{"formula": "LaBiAl2O6", "sg": "I-42m", "case": "+1.5% uniaxial strain along [100], other dimensions held", "xc": "DFT-LDA", "electron effective mass [m_0]": 0.28}
{"formula": "BeBrCl", "sg": "Pbam", "xc": "r2SCAN+rVV10", "mh* (harmonic average over directions) [m_0]": 1.874}
{"formula": "hcp Zn", "case": "P = 8 GPa", "experiment": "Zn (P63/mmc) at ambient pressure: volume = 15.21 Å³/atom (diffraction)", "xc": "GGA-PBEsol", "cell volume per atom [Å³ per atom]": 13.2}
{"formula": "MnPS3", "sg": "C2/m", "case": "+0.75% uniaxial strain along [010]", "xc": "rev-vdW-DF2", "cell volume per atom [Å³ per atom]": 20.0}
{"formula": "Ca₂SbVO₆", "sg": "P2₁/c", "xc": "LAK", "net magnetic moment μ [μB per atom]": 0.18}
{"formula": "FeCoPtNi", "sg": "Pmmm", "case": "-1% uniaxial strain along [010]", "xc": "EAM (force field)", "E_strain [meV per atom]": 0.222, "longitudinal stress in uniaxial tension (+) or compression (−) [GPa]": -0.595}
{"formula": "rock-salt NbC", "sg": "Fm-3m", "experiment": "volume = 11.16 Å³/atom (diffraction)", "xc": "DFT-LDA", "cell volume per atom [Å³ per atom]": 10.9}
{"formula": "chalcopyrite MgSiN₂", "case": "ε_[110] = +2%, uniaxial", "xc": "GGA-PBEsol", "E_strain [meV per atom]": 2.249, "longitudinal stress in uniaxial tension (+) or compression (−) [GPa]": 3.493}
{"formula": "osbornite (TiN)", "experiment": "volume = 9.49 Å³/atom (diffraction)", "xc": "WC", "cell volume per atom [Å³ per atom]": 9.4}
{"formula": "calcium lanthanum iron oxide CaLaFe₂O₆", "sg": "Fm-3m", "xc": "r2SCAN meta-GGA", "remark": "doubtful: it includes the strain energy of another functional's geometry", "ΔEf [eV/atom]": -2.52}
{"formula": "Fe₂Ta₄S₅Se₅", "sg": "Cm", "case": "antiferromagnetic order between adjacent (001) planes", "xc": "DFT-LDA", "remark": "doubtful: it includes the strain energy of another functional's geometry", "relative energy vs. the run started from ferromagnetic order [meV per Fe atom]": -2.42}
{"formula": "PbGe", "sg": "F-43m", "xc": "PBEsol+SOC", "electronic DOS in a window of about ±0.2 eV centered on the Fermi energy [states/eV per atom]": 0.175, "mean magnitude of the group velocity on the Fermi surface [10⁵ m/s]": 8.041}